Calculated properties

formula	symmetry	system	lab value	functional	remark	result
rutile nickel(II) fluoride	P42/mnm, tetragonal	-	band gap = 9.0 eV	r2SCAN meta-GGA	-	calculated lowest direct band-gap energy E_dir 3.045 eV
WSiC2	P63mc, hexagonal	-	-	DFT-LDA	-	electronic DOS in a window of about ±0.2 eV centered on the Fermi energy 0.358 states/eV per atom
Ba2CaIrO6	Fm-3m	+0.8% uniaxial strain along [001]	-	r2SCAN meta-GGA	not the ground state	calculated energy band gap 0.00 eV
ordered CdSe0.5S0.5	Ima2, orthorhombic	-	-	Stillinger-Weber (force field)	-	energy relative to the ordered P-4m2 structure 0.843 meV atom⁻¹
InB2N2P	Cm, monoclinic	-	-	DFT (PBEsol)	-	atomic volume 15.0 Å3/atom
Ag4PdNiSn2 intermetallic	P-4m2, tetragonal	-	-	DFT (PBEsol)	-	atomic volume 16.8 Å3/atom
Sn2AsI	R-3m	at 1.5 GPa	-	PET-OMat-S (machine-learned potential)	-	atomic volume 30.4 Å3/atom
cuprous sulfide (Cu2S)	Pn-3m, cubic	-	Cu2S (P43212): volume = 15.02 Å³/atom (diffraction)	DFT (PBEsol)	-	atomic volume 19.3 Å3/atom
Zr10AlPb6Sn intermetallic	P-31m, trigonal	-	-	DFT-LDA	-	electronic DOS in a window of about ±0.4 eV centered on the Fermi energy 0.635 states/eV per atom
HgZnTe2	R3m	-	-	DFT (PBEsol)	-	formation enthalpy -0.27 eV per atom
ordered WS1.75Se0.25	P3m1, trigonal	uniaxially strained by -2% along [11-20]	-	rev-vdW-DF2	doubtful	CBM effective mass 0.56 mₑ
zinc manganese nickel oxide ZnMnNiO4	Imma, orthorhombic	-	-	DFT (PBEsol)	-	maximum spin magnetic moment on a single atom 2.683 μ_B
ordered Al0.25Ga0.75P	R3m, rhombohedral	-	-	GFN1-xTB (tight binding)	-	atomic volume 22.2 Å3/atom
tin silicide SnSi2	Fm-3m, cubic	-	-	GFN1-xTB (tight binding)	-	atomic volume 21.8 Å3/atom
indium(I) iodide (InI)	Cmcm, orthorhombic	-	-	r2SCAN meta-GGA	-	Voigt–Reuss–Hill shear modulus 8.60 GPa; VRH-averaged elastic modulus E 21.47 GPa
barium lead tin oxide BaPbSn2O6	I-42m, tetragonal	(001) in-plane biaxial strain of +3%, no out-of-plane cell relaxation	-	DFT (PBE)	-	E_strain 21.71 meV atom⁻¹; mean in-plane normal stress in the tension-positive convention 7.786 GPa
Sr2CuAsO6	Fm-3m	-	-	SevenNet-0 (machine-learned potential)	-	Voigt–Reuss–Hill shear modulus 51.68 GPa; VRH-averaged elastic modulus E 135.4 GPa; second-order elastic constant C11 156.3 GPa; second-order elastic constant C12 99.76 GPa; second-order elastic constant C44 77.37 GPa; isotropic Poisson ratio (VRH) 0.310
potassium indium hafnium selenide KInHf2Se6	Amm2, orthorhombic	-	-	DFT (PBE)	-	atomic volume 29.2 Å3/atom
Ti3Pt2CuAl6 intermetallic	Imm2, orthorhombic	(010) in-plane biaxial strain of +2%	-	EAM (force field)	-	atomic volume 16.1 Å3/atom
TaGeSi	I4mm, tetragonal	(001) in-plane biaxial strain of +1.5%, no out-of-plane cell relaxation	unstrained TaGeSi (phase not stated): band gap = 0 eV (metallic, no gap)	DFT (PBEsol)	-	calculated energy band gap 0.00 eV
indium gallium aluminum antimonide In3Ga2AlSb6	C2, monoclinic	-	-	PET-OMat-S (machine-learned potential)	without LO-TO splitting	ω_max(Γ) 277 cm^-1
HfSSe	-	2D sheet, fixed PtSSe cell	-	HSE06 hybrid DFT	-	calculated energy band gap 1.26 eV
hafnium molybdenum sulfide HfMoS5	I4mm, tetragonal	-	-	DFT (PBE)	-	formation enthalpy -0.47 eV per atom
SrPbO2	Pma2	-	-	MACE-MPA-0 (machine-learned potential)	-	formation enthalpy -2.02 eV per atom
MoSn2 intermetallic	I4/mmm, tetragonal	-	-	MACE-MPA-0 (machine-learned potential)	-	minimum optical phonon frequency ω_min at the Γ point (imaginary modes negative) 82.18 cm^-1
ordered K0.5Li0.5BiO3	R32, rhombohedral	-	-	DFT (PBEsol)	-	formation enthalpy -1.09 eV per atom
chromium iridium silicide CrIrSi	Pnma, orthorhombic	-	-	DFT (PBE)	-	lattice parameter a 6.113 Å; b-axis length 3.869 Å; lattice constant c 7.110 Å
Zn2AsBr	R3m	+2.25% uniaxial strain along [11-20]	-	vdW-DF	-	minimum optical phonon frequency ω_min at the Γ point (imaginary modes negative) 35.97 cm^-1
ordered ThNBr0.5Cl0.5	P21/m, monoclinic	(001) in-plane biaxial strain of +3%	-	r2SCAN+rVV10	doubtful	direction-averaged hole mass mh (harmonic mean) 1.133 mₑ
lithium aluminum oxide (LiAlO2)	P3m1, trigonal	-	LiAlO2 (P41212): volume = 10.52 Å³/atom (diffraction)	rigid-ion Morse (force field)	-	atomic volume 9.7 Å3/atom
RhCu3Al8 intermetallic	C2, monoclinic	-	-	SevenNet-0 (machine-learned potential)	without LO-TO splitting	ω_max(Γ) 298 cm^-1
WTiMo2S8	P-6m2	-	-	rev-vdW-DF2	-	calculated energy band gap 0.00 eV